First-principles data

Crystal  Space group  Case  lab value  Method  Remark  Result
orthorhombic platinum silicide  -  -  volume = 14.79 Å³/atom (diffraction)  PBE  -  volume per atom 15.4 Å³/atom
CoNiSi  F-43m  -  -  LDA  -  total magnetic moment per atom 0.32 Bohr magnetons per atom
ordered Ga0.75Al0.25P  Cm  +3% biaxial strain in the (001) plane, other dimensions held  -  PBE  -  electron effective mass m* 0.12 m_e
CN3Nb4  P-3m1  -  -  LDA  -  DOS within ~0.2 eV of E_F 0.363 states/eV per atom
FH2La  P6/mmm  +0.8% uniaxial strain along [11-20]  -  PBEsol  -  volume per atom 17.2 Å³/atom
Mn3Co3Al2N2  Pmmm  -  -  PBEsol  -  ρ 6.981 g/cc; mean nearest-neighbour (NN) spacing 1.992 Å; length of lattice vector a 3.689 Å; b-axis lattice constant 3.700 Å; c-axis lattice parameter 7.383 Å; Al-site bond length averaged over the 12 nearest neighbours 2.612 Å
CoFe  C2/c  -  CoFe (phase not stated): band gap = 0 eV (metallic, no gap)  PBE  -  calculated E_gap 0.00 eV
CoMn2Ni  P2/m  -  -  PBEsol  -  DOS within ~0.2 eV of E_F 1.623 states/eV per atom; mean magnitude of the group velocity on the Fermi surface 2.580 10⁵ m/s
MoO5Re  Cc  -1% biaxial strain in the (100) plane  -  MACE-MPA-0 (machine-learned potential)  -  volume per atom 12.0 Å³/atom
V2SeTe  C2/m  -  -  PBEsol  -  E_form -0.33 eV/atom
perovskite magnesium metagermanate  -  +3% uniaxial strain along [001], other dimensions held  -  PBE+D3  -  electron effective mass m* 0.33 m_e
O2PbTeTi  Pmm2  -  -  SevenNet-l3i5 (machine-learned potential)  -  E_form -1.50 eV/atom
TiWRuAl2  I4mm  -  -  PBEsol  -  DOS within ~0.2 eV of E_F 0.727 states/eV per atom
SSe2TeZr2  P3m1  -2% uniaxial strain along [1-100]  -  r2SCAN+rVV10  -  DOS within ~0.4 eV of E_F 0.358 states/eV per atom
N2TiW3  Imm2  -  -  r2SCAN  -  volume per atom 12.0 Å³/atom
MgGeO2  P4mm  -  -  GW (G0W0@PBE)  -  calculated E_gap 2.56 eV
C2NbTi  Fd-3m  -  -  PBEsol  -  DOS within ~0.4 eV of E_F 0.314 states/eV per atom; energy relative to the ordered R-3m structure 0.089 meV/atom
brookite (titania)  -  -  formation enthalpy = -941.8 kJ/mol, or -3.254 eV/atom (brookite, 298 K)  SevenNet-l3i5 (machine-learned potential)  -  E_form -3.03 eV/atom
Nb3O8W  P2/m  -3% uniaxial strain along [010], other dimensions held  -  PBEsol  doubtful  strain energy per atom 13.93 meV/atom
CuPt-ordered In2PAs  R3m  at 1 GPa  -  PBE  -  volume per atom 27.5 Å³/atom
Y2PdNi2  P4/mbm  -  -  PBE  -  length of lattice vector a 7.091 Å; c-axis lattice parameter 3.704 Å
CHfTa  R3m  -  -  SevenNet-0 (machine-learned potential)  -  E_form -0.68 eV/atom
C3Si3Sn2Zr2  P3m1  on the lattice of Ge2Si3C3Sn2  -  rev-vdW-DF2  -  DOS within ~0.2 eV of E_F 0.493 states/eV per atom
Hf2SiN4  Fd-3m  +2% biaxial strain in the (111) plane  -  r2SCAN  -  strain energy per atom 14.52 meV/atom; average in-plane stress (tensile positive) 10.09 GPa
Ga2InN3  I-4m2  -2% biaxial strain in the (001) plane  -  CHGNet 0.3.0 (machine-learned potential)  -  volume per atom 12.8 Å³/atom
AlGaIn2P4  P-4m2  +1% biaxial strain in the (001) plane  -  r2SCAN  -  electron effective mass m* 0.15 m_e
AuCl4Sc  C2/m  at 6 GPa  -  PBE+D3(BJ)  without LO-TO splitting  highest phonon wavenumber at q = 0 (without LO–TO splitting) 334 cm^-1
N4O4SbTa3  Cm  -  -  r2SCAN  -  volume per atom 13.6 Å³/atom
Co3Fe3Ni2  Pmmm  -  -  PBEsol  -  E_form -0.01 eV/atom
ordered Sn0.5Si0.5O2  R-3m  -  -  MACE-MPA-0 (machine-learned potential)  -  volume per atom 22.9 Å³/atom
CdO8W2Zn  P2  -0.8% biaxial strain in the (100) plane  -  PBEsol  -  strain energy per atom 1.067 meV/atom; average in-plane stress (tensile positive) -1.661 GPa
cubic perovskite BTO  -  -  volume = 13.61 Å³/atom (diffraction)  r2SCAN  -  volume per atom 12.9 Å³/atom